At the r²SCAN level, monoclinic ordered CuI0.5Br0.5 in C2/m shows a computed band gap of 1.0 eV. At the r²SCAN level, monoclinic Ca2BaO3 in C2/m shows a density of 4.59 g/cm³, an energy above competing phases of 33 meV/atom and a cohesive energy of 5.49 eV/atom. According to r²SCAN, trigonal GaCu4Mn in P-3m1 has a magnetic moment of 0.0 μB/atom. At the r2SCAN+rVV10 level, trigonal SnCdSb2 in P3m1 shows a formation energy of 0.0 eV/atom. According to r²SCAN, monoclinic Al2FeGe in P21/m has a density of 5.28 g/cm³, an energy above competing phases of 95 meV/atom, a cohesive energy of 4.03 eV/atom and a states at Fermi level of 0.25 per eV per atom. According to r²SCAN, triclinic Sc2SrSiO6 in P-1 has a computed band gap of 4.8 eV. According to r2SCAN+rVV10, a (213)-oriented chalcopyrite ZnGeSb2 surface (remark: may be polar) has a surface energy of 0.8 J/m2. According to r²SCAN, orthorhombic NiLiN in Pmc21 has a magnetic moment of 0.0 μB/atom. According to r²SCAN, triclinic Fe5B12N12Se5 in P-1 has a formation energy of -1.1 eV/atom. According to GGA-PBEsol, half-Heusler CuMgSb has a volume of 20 Å³/atom. Experimentally, it has a volume of 19.55 Å³/atom (diffraction). At the the RPA on the volume (on r2SCAN's orbitals) level, rhombohedral Be17Ru2 in R-3m shows a volume by the RPA of 8.25 Å³ per atom. According to GGA-PBEsol, LiScRhBi in F-43m has a magnetic moment of 0.0 μB/atom. At the r²SCAN level, cubic CuNi2Mo in Fm-3m shows a volume of 12 Å³/atom. At the r2SCAN+U level, hexagonal Rh2FeCuO5 in P-6m2 shows an energy above competing phases of 20 meV/atom. At the r²SCAN level, zircon VDyO4 (remark: 4f levels left out) shows a computed band gap of 3.3 eV. When it is measured, the band gap is 3.65 eV (powder, diffuse reflectance). According to HSE, orthorhombic Hf2N2Te in Cmc21 has a magnetic moment of 0.0 μB/atom. According to r²SCAN, Mn3Cu3GaGe in Amm2 has a magnetic moment of 0.0 μB/atom. According to r2SCAN+U, monoclinic VRuAlO5 in P2/c has a formation energy of -2.3 eV/atom. According to r2SCAN+rVV10, tetragonal Mn2SrP2 in I4/mmm has a density of 4.43 g/cm³, an energy above competing phases of -113 meV/atom and a cohesive energy of 4.20 eV/atom. At the GGA-PBEsol level, tetragonal Bi9Co2La9 in I4/mmm shows a shear modulus of 27 GPa and a Young's modulus of 70 GPa. At the r2SCAN+rVV10 level, monoclinic Sc2Ni2Te5 in C2/m shows a formation energy of -0.8 eV/atom. According to r²SCAN, Co2Ga in I4/mmm has a formation energy of -0.1 eV/atom. According to r²SCAN, monoclinic GeMoO4 in P21/c has a volume of 10 Å³/atom. According to r2SCAN+rVV10, trigonal Al3NTe3 in P-3m1 has a magnetic moment of 0.0 μB/atom. At the r²SCAN level, NaMg4 in I-4 shows a density of 1.56 g/cm³, an energy above competing phases of 90 meV/atom, a cohesive energy of 1.49 eV/atom and a states at Fermi level of 0.43 per eV per atom. According to r2SCAN+rVV10, Ni2Cu3Cd4Zn3 in Amm2 has a density of 9.23 g/cm³, an energy above competing phases of 23 meV/atom, a cohesive energy of 2.81 eV/atom and a states at Fermi level of 0.30 per eV per atom. According to r²SCAN, trigonal Pd2Ni6Co3H5 in P-3m1 has a volume of 9 Å³/atom. According to r²SCAN, orthorhombic Al2PbO4 in Ama2 has a magnetic moment of 0.0 μB/atom. At the r²SCAN level, trigonal TaSr4P in P-3m1 (remark: the magnetic order is undecided) shows a largest atomic moment of 0.13 μB, a magnetisation of 0.00 T and a size of the spin polarisation at Fermi level of 5 %. According to r2SCAN+rVV10, the (001) surface of Ba2OTe in P4/nmm has a surface energy of 0.3 J/m2. At the r²SCAN level, tetragonal GaNaTe2 in I4/mcm shows a computed least direct gap of 0.69 eV. At the GGA-PBEsol level, rhombohedral Co2Te3 in R-3 shows a bulk modulus of 83 GPa.